DFT results

[DFT (LDA)] C3 Mo2 Nb3 Ti1 in P3m1, no. 156: density of electronic states g(E) within roughly 0.2 eV on either side of the Fermi level = 0.535 states/eV per atom
[DFT (r2SCAN)] Cr4 Mg1 Mn1 O8 in I4̄m2, no. 119: largest on-site spin moment = 4.440 μB
[PBE0@PBE] Mg1 O2 Zn1 in Cm, no. 8: theoretical band-gap energy = 4.57 eV; vs measured: Mg0.5Zn0.5O (alloy): band gap = 4.5 eV (film)
[rev-vdW-DF2] Al3 La1 Pd1 in I4mm, no. 107: heat of formation = -0.73 eV per atom
[DFT (LDA)] Hf1 S3 Se1 Zr1 in P3m1, no. 156, +2.4% biaxial strain in the (0001) plane: theoretical band-gap energy = 0.61 eV
[PW91] O6 Si2 Ti1 in C222, no. 21, +2% biaxial strain in the (001) plane: theoretical minimum direct energy gap = 4.043 eV
[vdW-DF-C09] InOF (indium oxide fluoride) in Fddd, no. 70: volume = 13.0 Å^3/atom; vs measured: volume = 12.48 Å³/atom (diffraction)
[PET-MAD-S 1.6 (machine-learned potential)] Cd2 Hg3 Se1 Te4 in Imm2, no. 44: heat of formation = -0.36 eV per atom
[r2SCANh] Mg5 O6 Zn1 in Cmmm, no. 65: theoretical minimum direct energy gap = 5.570 eV
[DFT (PBEsol)] Si2 Ta1 Zr1 in Pmmm, no. 47: heat of formation = -0.43 eV per atom
[DFT (LDA)] Pb4 S1 Se2 Te1 in Pm, no. 6: electron effective mass m* = 0.26 m0
[hybrid DFT (HSE06)] Al1 B1 N1 P1 in P6̄m2, no. 187: theoretical band-gap energy = 0.46 eV
[PET-OMat-S (machine-learned potential)] Al3 Ga3 P1 Sb5 in P3m1, no. 156 (remark: without LO-TO splitting): maximum zone-center phonon frequency (no LO-TO splitting) = 403 cm⁻¹
[DFT (PBE)] PbGe3S4 in Cm: directionally averaged hole effective mass (harmonic mean) = 0.357 m0
[DFT (PBEsol)] O9 Pb3 Ti1 Zr2 in Pm, no. 6: directionally averaged hole effective mass (harmonic mean) = 0.555 m0
[DFT (PBE)] CsBe2BO3F2 in R32 (remark: without LO-TO splitting): maximum zone-center phonon frequency (no LO-TO splitting) = 1257 cm⁻¹
[DFT (LDA)] Sc4AlN5 in I4/mmm, at 10 GPa: theoretical band-gap energy = 0.00 eV
[DFT (LDA)] Hf1 O6 Sr2 Zr1 in Fm3̄m, no. 225, at 3 GPa: electron effective mass m* = 0.46 m0
[DFT (PBEsol)] Al2 In1 N4 Sc1 in P2/m, no. 10, +0.8% uniaxial strain along [001]: E_strain = 0.751 meV atom⁻¹, σ (uniaxial, tension positive) = 3.120 GPa
[DFT (PBE)] CaCoSb in Pmc21: largest on-site spin moment = 0.700 μB
[BLYP] Na1 Nb1 O2 S1 in P4/mmm, no. 123, at 15 GPa (remark: doubtful): electron effective mass m* = 0.21 m0
[PBE+D3(BJ)] As1 In2 P1 in P4̄m2, no. 115: volume = 27.3 Å^3/atom
[DFT (PBEsol)] W in Im-3m: incompressibility = 324 GPa; vs measured: bulk modulus = 311 GPa (293 K)
[DFT (r2SCAN)] Mo1 O6 W1, sheet, +3% biaxial strain in its plane (remark: doubtful): IP = 9.30 eV